Comparing methods with experiment: C13

### hexagonal Laves phase CaMg2
| source | value | notes |
|---|---|---|
| PET-OMat-S (machine-learned potential) | 16.93 GPa | calculated |
| r2SCAN | 12.8 GPa | calculated |
| expt. | 15 GPa | single crystal, single-crystal measurement |

### diamond cubic Si (Fd-3m)
| source | value | notes |
|---|---|---|
| HSE06 | 62.4 GPa | calculated |
| vdW-DF-cx | 61.3 GPa | calculated |
| LAK | 58 GPa | calculated |
| PBE | 56.8 GPa | calculated |
| LDA | 64.3 GPa | calculated |
| r2SCAN+D4 | 62.9 GPa | calculated |
| SCAN | 64 GPa | calculated |
| PBE0 | 63.1 GPa | calculated |
| expt. | 67.4 GPa | single crystal, sample axes, axes 1 and 2 not cube axes, laser ultrasonics group velocity |
| expt. | 63.9 GPa | single crystal, literature standard; sample axes, axes 1 and 2 not cube axes |

### ilmenite-type MgSiO3
| source | value | notes |
|---|---|---|
| HSE06 | 80.5 GPa | calculated |
| PBE+D3 | 77.3 GPa | calculated |
| PET-OMAD-S (machine-learned potential) | 76.76 GPa | calculated |
| LDA | 88.28 GPa | calculated |
| r2SCAN | 80.8 GPa | calculated |
| PBE0 | 80.6 GPa | calculated |
| optB86b-vdW | 76.6 GPa | calculated |
| PBE | 68.57 GPa | calculated |
| expt. | 70 GPa | ilmenite, single crystal |
| expt. | 78 GPa | single crystal, Brillouin spectroscopy at room conditions |

### hcp Hf (P63/mmc)
| source | value | notes |
|---|---|---|
| PBE0 | 59 GPa | calculated |
| r2SCANh | 62.9 GPa | calculated |
| r2SCAN | 65.5 GPa | calculated |
| LDA | 81.7 GPa | calculated |
| PBE | 68.43 GPa | calculated |
| HSE06 | 60.4 GPa | calculated |
| PBEsol | 74.27 GPa | calculated |
| vdW-DF-cx | 74.8 GPa | calculated |
| expt. | 66 GPa | experimental value quoted from Landolt-Börnstein |
| expt. | 65.8 GPa | hcp, single crystal, 73 K, contains 4.1 mass% Zr |
| expt. | 66.1 GPa | α, hcp, single crystal, 298 K, adiabatic |

### rutile TiO2 (P42/mnm)
| source | value | notes |
|---|---|---|
| PET-OMat-S (machine-learned potential) | 151.2 GPa | calculated |
| optB88-vdW | 154 GPa | calculated |
| rigid-ion Morse (force field) | 144.8 GPa | calculated |
| PBE0 | 173 GPa | calculated |
| PBE | 147.2 GPa | calculated |
| HSE06 | 172 GPa | calculated |
| LDA | 173.7 GPa | calculated |
| r2SCAN | 165 GPa | calculated |
| expt. | 147 GPa | single crystal, 300 K |
| expt. | 146 GPa | rutile, 298 K |
| expt. | 150 GPa | rutile |

### gray Se
| source | value | notes |
|---|---|---|
| r2SCAN+rVV10 | 21.2 GPa | calculated |
| r2SCAN | 13.83 GPa | calculated |
| PET-MAD-S 1.6+D3(BJ) (machine-learned potential) | 8.78 GPa | calculated |
| PBE | 9.39 GPa | calculated |
| PET-MAD-S 1.6 (machine-learned potential) | 6.34 GPa | calculated |
| PET-OMat-S+D3(BJ) (machine-learned potential) | 22.34 GPa | calculated |
| PET-OMat-S (machine-learned potential) | 5.61 GPa | calculated |
| MS2 | 10.69 GPa | calculated |
| expt. | 26.2 GPa | hexagonal, single crystal, 300 K |
| expt. | 20.2 GPa | single crystal |
| expt. | 25.2 GPa | trigonal, single crystal, 298 K |

### wurtzite CdSe (P63mc)
| source | value | notes |
|---|---|---|
| PBEsol+D3(BJ) | 43.54 GPa | calculated |
| HSE06 | 35 GPa | calculated |
| LDA | 42.65 GPa | calculated |
| PBE+D3(BJ) | 36.9 GPa | calculated |
| PBE | 31.16 GPa | calculated |
| PBE+rVV10L | 34.76 GPa | calculated |
| r2SCAN | 37.3 GPa | calculated |
| PBEsol | 38 GPa | calculated |
| expt. | 39.3 GPa | hexagonal, single crystal, constant electric field |
| expt. | 39.4 GPa | - |
| expt. | 38.9 GPa | hexagonal, single crystal, 298 K |

### hexagonal Mn3Sn
| source | value | notes |
|---|---|---|
| r2SCAN | 25.19 GPa | calculated |
| MACE-MPA-0 (machine-learned potential) | 29.61 GPa | calculated |
| HSE06 | 46.57 GPa | calculated |
| PBEsol | 97.17 GPa | calculated |
| expt. | 18.1 GPa | hexagonal kagome, antiferromagnetic, single crystal, 300 K, resonant ultrasound spectroscopy |

### 4H-SiC (P63mc)
| source | value | notes |
|---|---|---|
| HSE06 | 56.31 GPa | calculated |
| r2SCAN | 49.37 GPa | calculated |
| PET-OMat-S (machine-learned potential) | 49.28 GPa | calculated |
| PET-MAD-S 1.6 (machine-learned potential) | 54.7 GPa | calculated |
| LDA | 55.42 GPa | calculated |
| GFN1-xTB (tight binding) | 83.28 GPa | calculated |
| PBEsol | 58.27 GPa | calculated |
| PET-OMAD-S (machine-learned potential) | 53.33 GPa | calculated |
| expt. | 52 GPa | 4H, 300 K |

### Se (P3121)
| source | value | notes |
|---|---|---|
| PET-OMAD-S+D3(BJ) (machine-learned potential) | 36.19 GPa | calculated |
| LDA | 36.61 GPa | calculated |
| r2SCAN+rVV10 | 21.4 GPa | calculated |
| PBEsol+D4 | 36.66 GPa | calculated |
| PBEsol | 28.63 GPa | calculated |
| PBE+D4 | 26.82 GPa | calculated |
| PET-OMat-S+D3(BJ) (machine-learned potential) | 22.34 GPa | calculated |
| PBE+D3 | 18.14 GPa | calculated |
| expt. | 26.2 GPa | hexagonal, single crystal, 300 K |
| expt. | 20.2 GPa | single crystal |

### D023 ZrAl3 (I4/mmm)
| source | value | notes |
|---|---|---|
| PBE | 44.08 GPa | calculated |
| PET-OMat-S (machine-learned potential) | 56 GPa | calculated |
| r2SCAN | 47.7 GPa | calculated |
| EAM (force field) | 62.14 GPa | calculated |
| expt. | 49.1 GPa | 295 K |

### Ag2(NH3)4SO4 (P-421c)
| source | value | notes |
|---|---|---|
| r2SCAN+rVV10 and r2SCAN | 26.3 GPa | calculated |
| r2SCAN+rVV10 | 26.3 GPa | calculated |
| expt. | 18.3 GPa | single crystal, 293 K |